Simulation summary

formula, space group, case, functional, remark, result, experimental value
Cs2ZrBr5I, I4mm, -, HSE, without LO-TO splitting, top optical phonon 226 cm⁻¹, -
Mg4RhAg, P4/mmm, -, MACE-MPA-0 (machine-learned potential), -, shear modulus (Hill average) 29.89 GPa; Young's modulus (Hill average) 77.18 GPa; elastic constant C11 86.96 GPa; elastic constant C12 58.75 GPa; elastic constant C13 52.06 GPa; elastic constant C33 65.72 GPa, -
hcp Al, P63/mmc, uniaxial [0001] strain of +0.8%, vdW-DF2, -, volume 17.6 Å³ per atom, unstrained Al (Fm-3m): volume = 16.41 Å³/atom (diffraction)
CaScLi2Ga2, P-3m1, -, r²SCAN, without LO-TO splitting, top optical phonon 408 cm⁻¹, -
InAl5P4As2, P3m1, cell parameters taken from InAl5P4Sb2, HSE, -, theoretical band gap 1.51 eV, -
ordered Mg0.5Zn0.5Hf0.5Ti0.5N2, P2/m, +1.2% biaxial strain parallel to (001), v2-sregTM, -, theoretical band gap 0.95 eV, -
monoclinic AlNbO4, C2/m, -1.5% uniaxial strain along [010], SevenNet-l3i5 (machine-learned potential), -, "energy relative to the unstrained cell 2.019 meV/atom; uniaxial stress, positive in tension -3.524 GPa", -
TaPt, P4/nmm, -, GGA-PBEsol, -, volume 16.4 Å³ per atom, -
Hf2CrPd, Fm-3m, -, GGA-PBEsol, -, energy of formation -0.22 eV per atom, -
TiP, Fm-3m, -, HISS, -, theoretical band gap 0.00 eV, -
VW2, I4/mmm, +1.5% shear deformation between [001] and [110], r²SCAN, -, lowest optical phonon at the zone centre (negative if imaginary) 164.0 cm⁻¹, -
AgSnGaF6, P3, +1.5% biaxial strain parallel to (0001), r²SCAN, -, volume 13.9 Å³ per atom, -
TaV3C2N2, P3m1, -, rev-vdW-DF2, doubtful: it includes the strain energy of another functional's geometry, energy of formation -0.70 eV per atom, -
IrPt5, P2/m, -, PET-OMAD-S (machine-learned potential), -, highest zone-centre vibration of the computed cell 199.8 cm⁻¹, -
Pb3O4, P21/c, cell parameters taken from Sn3O4, rVV10, -, lowest optical phonon at the zone centre (negative if imaginary) 54.17 cm⁻¹, -
RbRhSe2, R3m, on the lattice of RbRhS2, DD-r2SCANH, -, theoretical band gap 1.72 eV, -
RbKF2, Fm-3m, -, revPBE0, -, theoretical band gap 8.89 eV, -
Cu2NiSiO4, P2/m, "+1.6% strain along [001], no Poisson relaxation", GGA-PBEsol, without LO-TO splitting, top optical phonon 738 cm⁻¹, -
InAlS3, C2/m, -, RS-DDH, -, theoretical band gap 2.75 eV, -
AgMg2AlS4, I-42m, -, HSE, -, theoretical smallest direct gap 3.758 eV; hole mass (harmonic mean over directions) 1.642 m_e, -
Li4CuSi, P4/mmm, -, GGA-PBEsol, -, volume 18.3 Å³ per atom, -
CsNdS2, P63/mmc, pressure: 3 GPa, GGA-PBEsol, -, largest spin moment on one atom 2.895 μB, -
NiAg2Sn2, P-6m2, -, GGA-PBEsol, -, volume 18.6 Å³ per atom, -
In5NAs4, Imm2, -, GGA-PBEsol, -, energy of formation -0.07 eV per atom, -